DFT results

Calculations on rock-salt sodium iodide with PBE+D3 (remark: without LO-TO splitting) yield a top zone-centre optical mode of 128 1/cm. In experiments on NaI (Fm-3m), the highest zone-centre phonon is 115 cm⁻¹ (film, far-infrared transmission).
Calculations on In2Li2SiSe6 (space group Cc, no. 9) (on the r2SCAN+rVV10 structure) with r2SCANh yield a calculated Eg (direct) of 2.53 eV. In experiments on it, the optical gap is 2.54 eV (at an unstated temperature).
With DFT-PBE, we obtain for Tb2Ba3P4S16 (space group Pbcn, no. 60) a ΔEf of -1.20 eV/atom.
With BLYP, we obtain for RhTi (space group P4/mmm, no. 123) a longitudinal sound speed cl of 5.23 km/s, a shear-wave speed of 2.13 km/s and a Debye temp. of 287 K. In experiments on RhTi (phase not stated), the Debye temperature is 383 K (calorimetric).
Calculations on Hf2SnC MAX phase (space group P63/mmc) with optB88-vdW yield a second-order elastic constant C33 of 254 GPa, a second-order elastic constant C44 of 95.9 GPa and a second-order elastic constant C66 of 86.6 GPa.
Calculations on Ru4LaSb12 (space group Im-3, no. 204) with r2SCAN0 yield an atomic volume of 23.2 Å^3/atom.
With DFT (LDA), we obtain for AlTa4C3 (space group P63/mmc, no. 194) a polycrystalline shear modulus G of 165 GPa, an aggregate Young's modulus of 409 GPa, a ν (polycrystalline) of 0.237, a second-order elastic constant C11 of 483 GPa, a second-order elastic constant C12 of 165 GPa and a second-order elastic constant C13 of 161 GPa. Experimentally, AlTa4C3 (P63/mmc) has a shear modulus of 132 GPa (β, 413 MAX phase), a Young's modulus of 324 GPa (β, 413 MAX phase) and a Poisson's ratio of 0.23 (β).
Calculations on Rh3Ce (space group Pm-3m, no. 221) with optB88-vdW yield a ΔEf of -0.64 eV/atom.
Calculations on MnCoNiLi3O6 (space group C2, no. 5) with revPBE (remark: without LO-TO splitting) yield a top zone-centre optical mode of 554 1/cm.
Calculations on YCd4O10B3 (space group Cm, no. 8) with DFT (r2SCAN) yield a unit cell dimension a of 7.924 Å, a cell length b of 15.726 Å, a lattice constant c of 3.491 Å and a lattice angle β of 99.99 degrees.
With DFT (r2SCAN), we obtain for Sn3Lu5 (space group P63/mcm, no. 193) a ΔEf of -0.74 eV/atom.
Calculations on Eu (europium) (space group Im-3m, no. 229) with optB86b-vdW yield a second-order elastic constant C33 of 20.8 GPa, a second-order elastic constant C44 of 19.5 GPa and a second-order elastic constant C66 of 19.5 GPa.
With DFT-PBE, we obtain for SrHI3O9 (space group P21/c, no. 14) a unit cell dimension a of 7.231 Å, a cell length b of 16.593 Å, a lattice constant c of 7.533 Å and a lattice angle β of 92.26 degrees.
Calculations on chalcopyrite zinc tin phosphide (space group I-42d, no. 122) with vdW-DF2 yield a unit cell dimension a of 5.851 Å and a lattice constant c of 11.733 Å. In the lab, it shows a = 5.65, c = 11.3 Å.
With DFT-PBEsol, we obtain for siderite (iron carbonate) (space group R-3c, no. 167) a second-order elastic constant C33 of 135 GPa, a second-order elastic constant C44 of 42.8 GPa and a second-order elastic constant C66 of 65.0 GPa. In the lab, it shows a C33 of 125 GPa (by Brillouin spectroscopy), a C44 of 41 GPa (by Brillouin spectroscopy) and a C66 of 59 GPa (give or take 3, by Brillouin spectroscopy).
With G0W0 from r2SCAN, we obtain for Ag2NbS8P2 (space group Pnma, no. 62) (on the r2SCAN structure) a calculated band gap of 2.88 eV.
With optB88-vdW, we obtain for thiospinel manganese thiochromite a ΔEf of -0.82 eV/atom.
With DFT (r2SCAN), we obtain for perovskite KMgF3 (space group Pm-3m) an ε(0) of 6.2. Experimentally, it has a static permittivity of 5.98.
Calculations on 1T-PtS2 (space group P-3m1) with r2SCANh yield a highest Γ-point phonon frequency including LO-TO splitting of 347 1/cm.
With revTPSS, we obtain for orthorhombic strontium hydride a ΔEf of -0.66 eV/atom. Experiment gives it a formation enthalpy of -180.5 kJ/mol, or -0.6236 eV/atom (298 K).
Calculations on Pb3BiP3O12 (space group Cc, no. 9) with PBE0 yield a calculated band gap of 5.81 eV.
Calculations on cubic perovskite potassium niobate with revTPSS yield a polycrystalline shear modulus G of 118 GPa, an aggregate Young's modulus of 292 GPa, a ν (polycrystalline) of 0.235, a second-order elastic constant C11 of 405 GPa, a second-order elastic constant C12 of 72.9 GPa and a second-order elastic constant C13 of 72.9 GPa. As measured, KNbO3 (Pm-3m) has a C11 of 255 GPa (cubic perovskite) and a C12 of 80 GPa (cubic perovskite).
With DFT-PBEsol, we obtain for monoclinic gallium(III) sulfide (space group Cc, no. 9) a unit cell dimension a of 11.122 Å, a cell length b of 6.392 Å, a lattice constant c of 7.004 Å and a lattice angle β of 121.01 degrees. Measurements on Ga2S3 (Cc) find a = 11.121, b = 6.409, c = 7.012 Å (powder, synchrotron X-ray diffraction, on the paper's own axes).
Calculations on KNb3O8 (potassium triniobate) (space group Cmcm, no. 63) with DFT-PBEsol yield a unit cell dimension a of 3.794 Å, a cell length b of 21.277 Å and a lattice constant c of 8.930 Å. Experiment gives it a = 3.799, b = 21.16, c = 8.903 Å (diffraction, on the paper's own axes).
With DFT-PBE, we obtain for PbB4O7 (lead tetraborate) (space group Pmn21, no. 31) a ΔEf of -2.22 eV/atom. In experiments on it, the formation enthalpy is -2858 kJ/mol (298 K).
Calculations on LiF (lithium fluoride) with PET-OMat, harmonic, on a structure that the potential relaxed and DFT didn't yield a frequency of the q = 0 transverse optical mode of 255 1/cm. Experimentally, LiF (Fm-3m) has a zone-centre TO phonon of 307 cm⁻¹ (cubic).
With BLYP, we obtain for zircon-type yttrium phosphate (remark: the highest of several in any direction) a zone-center LO phonon frequency of 1114 1/cm.
Calculations on Rb2Zn3Se4O12 (space group P21/c, no. 14) (on the r2SCAN structure) with hybrid DFT (HSE06) yield a calculated band gap of 5.64 eV.
Calculations on TmIn3 (space group Pm-3m) (on the r2SCAN structure) with RPA (remark: from fcc In) yield a ΔEf of -0.42 eV/atom.
With r2SCANh, we obtain for Cu3SbSe3 (space group Pnma) a unit cell dimension a of 8.016 Å, a cell length b of 10.597 Å and a lattice constant c of 6.857 Å. In the lab, it shows a = 7.981, b = 10.604, c = 6.834 Å (powder, X-ray diffraction, on the paper's own axes).
With r2SCAN0, we obtain for BiCuOSe (bismuth copper oxyselenide) (space group P4/nmm, no. 129) a unit cell dimension a of 3.900 Å and a lattice constant c of 8.982 Å. Measurements on it find a = 3.929, c = 8.929 Å (powder XRD).
With PBE0, we obtain for kyawthuite (bismuth antimonate) (remark: without LO-TO splitting) a top zone-centre optical mode of 803 1/cm. Experimentally, it has a highest zone-centre phonon of 783 cm⁻¹ (powder, Raman).